With Meep, on r²SCAN+U, we obtain for IrVO5 (space group C2/c) (gap: HSE06, wavelength: 339, period: 137, width: 41, height: 205) a wire-grid polarizer extinction ratio at 339 nm of 24.6 dB and an optical transmission through the wire-grid polarizer (WGP) at 339 nm of 46 %.
Calculations on AgCdAlTe3 (space group C2221) with r²SCAN+rVV10 yield a formation energy from the elements of -0.43 eV per atom.
Calculations on Cs2Te3 (space group Cmc21) with r²SCAN+rVV10 yield a density of 4.83 g/cm³, a signed distance to the hull of all other phases (positive above) of -15 meV atom⁻¹ and an E_coh of 2.74 eV per atom.
Measurements on Bi3SbO7 (P-1) find a band gap of 2.71 eV (powder, UV-vis diffuse reflectance). With DD-RSH-CAM with spin-orbit coupling, we obtain for Bi3SbO7 (space group Cmcm) a calculated band gap of 3.11 eV.
With r²SCAN, we obtain for Co2Al3 (space group I4/mmm) a current spin polarisation (positive for majority spin) of 0.00 %, a minimum directional plasma frequency of 1.48 eV, a free-carrier plasma frequency along the direction where it is highest of 4.43 eV, an electron mean free path–resistivity product λρ_0 of 20.5 10⁻¹⁶ Ω m², a minimum ρλ over the transport axes of 15.1 10⁻¹⁶ Ω m² and a resistivity scaling figure of merit ρ_0 × λ (worst axis) of 75.3 10⁻¹⁶ Ω m².
With r²SCAN, we obtain for KGaSb4 (space group Pnma) a r2SCAN phonon thermal conductivity in the a direction at 300 K from Boltzmann transport theory of 0.64 W/m·K, a component of the lattice thermal conductivity tensor along b at 300 K (DFT-r2SCAN, BTE) of 2.97 W/m·K, a lattice thermal conductivity along the c axis at 300 K (BTE, r2SCAN) of 0.66 W/m·K, a mean free path above which phonons carry half of the heat at 300 K (Boltzmann transport, r²SCAN) of 16.1 nm, a Tr(κ_L)/3 of the isotopically pure material at 300 K (BTE, r2SCAN functional) of 1.44 W/m·K and a r2SCAN BTE 4ph share of heat-carrying phonon scattering at T = 300 K of 12.9 %.
Calculations on Ag3Se4Cl (space group R3m) with r²SCAN yield a bulk modulus K of 38 GPa.
With r²SCAN+U with the gap of HSE06, with independent particles, we obtain for Gd2Mo3O12 (space group C2/c) a film k at 193 nm of 1.11 and a n (film, λ = 193 nm) of 2.25.
With r²SCAN, we obtain for the (201) surface plane of W3Al2Si4 (space group C2) a specific surface energy of 2.28 J/m².
Calculations on Hf4C3N (space group R-3m) with r²SCAN yield a plasma frequency anisotropy ω_p,mid/ω_p,max along the principal axes of 1, a solar absorptivity of a planar surface of 55 %, a luminous transmittance in daylight (10 nm film) of 48 %, a Q_LSP (−ε′/ε″) at 800 nm of 0.00, a reflectivity at 800 nm of 37 % and a reflectivity difference ΔR between polarisations at λ = 800 nm of 4 points.
With r²SCAN, we obtain for LiScSi2 (space group Cmcm) a minimum over directions of the phonon-limited resistivity ρ at 300 K (r2SCAN, with SOC correction if any) of 19.73 uOhm cm.
With r²SCAN+rVV10, we obtain for AcSb (space group Fm-3m) a density of 7.46 g/cm³, a signed distance to the hull of all other phases (positive above) of -331 meV atom⁻¹ and an E_coh of 4.82 eV per atom.
With r²SCAN, we obtain for the (011) surface plane of SrSi6N8 (space group Imm2) a specific surface energy of 2.36 J/m².
Calculations on YMoO3 (space group Pnma) (transition: Néel) with HSE06 fit to orders, Monte Carlo yield a Néel point from a fit to magnetic orders with the HSE06 hybrid functional of 267 K.
Calculations on MgCdSe2 (space group Pna21) (temperature: 600, bands: hse06, carriers: electrons, doping: 19) with AMSET without the carriers' screening of phonons (r²SCAN's bands fitted to HSE06's, with spin-orbit coupling) yield an AMSET thermopower at n = 10¹⁹ cm⁻³ and T = 600 K of -183 uV/K, an AMSET-calculated power factor (PF) at 600 K, maximised over electron concentration of 3.2 μW/(cm K²), an AMSET-calculated best-axis power factor (PF) at 600 K, maximized over electron concentration of 3.4 μW/(cm K²), a ratio of the maximum n-type power factor along the best axis to the worst-axis power factor at the same carrier concentration (AMSET, 600 K) of 1.1 and a maximum figure of merit zT under electron doping at 600 K using an assumed lattice thermal conductivity of 0.16.
With r²SCAN+rVV10, we obtain for LiTaO2 (space group P63/mmc) a calculated band gap of 2.14 eV.
Calculations on Ca2Cu3O5 (space group Cmmm) with r²SCAN+U with independent particles and r²SCAN+U's gap, where absorption reaches 1 per μm (remark: by direct transitions alone, 0.48 eV above the indirect gap) yield a threshold energy hν for an absorption coefficient of 1 per micron of 1.77 eV.
With HSE06, we obtain for Mg(OH)F (space group Pnma) a calculated band gap of 6.89 eV.
Calculations on Hf4TiN4 (space group I4/m) with r²SCAN yield a formation energy from the elements of -1.74 eV per atom.
Calculations on Ag5Au4Sn (space group P-1) with r²SCAN (remark: with spin-orbit coupling) yield a signed distance to the hull of all other phases (positive above) of 33 meV atom⁻¹.
With HSE06, we obtain for CuHg2InS4 (space group Pmn21) a calculated smallest direct band-gap energy E_g,dir of 0.72 eV.
Calculations on Hf2Pt3 (space group Cmcm) with r²SCAN+rVV10 yield a plasma frequency anisotropy ω_p,mid/ω_p,max along the principal axes of 0.97, a solar absorptivity of a planar surface of 51 %, a luminous transmittance in daylight (10 nm film) of 40 %, a Q_LSP (−ε′/ε″) at 633 nm of 0.00, a reflectivity at 633 nm of 35 % and a reflectivity difference ΔR between polarisations at λ = 633 nm of 7 points.
With the bands' velocities (r²SCAN, with PBEsol's spin-orbit correction), we obtain for L12 TiPt3 (space group Pm-3m) a ħω_p (r2SCAN, incl. any SOC correction) of 2.16 eV.
Calculations on GeS2 (space group R-3m) with AMSET (on r²SCAN's bands) yield a photodiode electron mobility μ_n of 88.7 cm²/(V s) and a hole mobility in the photodiode of 69.3 cm²/(V s).
With r²SCAN, we obtain for the (210) surface plane of SrGaP (space group Pnma) a work function Φ of 3.29 eV.
Calculations on Zn3BeS4 (space group I-42m) (temperature: 300, grain: 20) with Boltzmann equation in r²SCAN yield an average lattice thermal conductivity at 300 K from the Boltzmann transport equation with r2SCAN of 18.89 W/m·K, a r2SCAN BTE phonon thermal conductivity κ_ph in the direction of poorest heat conduction at 300 K of 18.51 W/m·K, a κ_L,max/κ_L,min at 300 K (r2SCAN, BTE) of 1.06, a mean ratio of phonon line width to phonon frequency at 300 K (DFT-BTE, r2SCAN) of 0.75 %, a Wigner coherence term as a fraction of the total lattice thermal conductivity at 300 K (r2SCAN, Boltzmann transport) of 0.55 % and an average lattice thermal conductivity at 300 K for a grain size of 20 nm (r2SCAN) of 2.91 W/m·K.
With r²SCAN+rVV10, we obtain for YSb3S6 (space group P21/m) a formation energy from the elements of -0.84 eV per atom.
With r²SCAN+rVV10, we obtain for SrLaGa3 (space group Cmcm) a net magnetic moment μ of 0.00 μ_B/atom.
With PBEsol, we obtain for ordered Ga0.75Al0.25N (space group Pm) (temperature: 300) a phonon contribution to the thermal conductivity along c at 300 K (Peierls–Boltzmann equation, GGA-PBEsol) of 125.99 W/m·K.
With anisotropic Eliashberg theory in r²SCAN, we obtain for Sm4RhTl (space group F-43m) a superconducting transition temperature from anisotropic Eliashberg theory with the r2SCAN functional of 0.6 K.
Calculations on Y2Hf2O5Se2 (space group I4/mmm) with r²SCAN yield a density of 6.77 g/cm³, a signed distance to the hull of all other phases (positive above) of 35 meV atom⁻¹ and an E_coh of 6.97 eV per atom.
Calculations on Ga2SbSe4 (space group P4/nnc) with r²SCAN+rVV10 yield a volume of 26.3 Å³ per atom.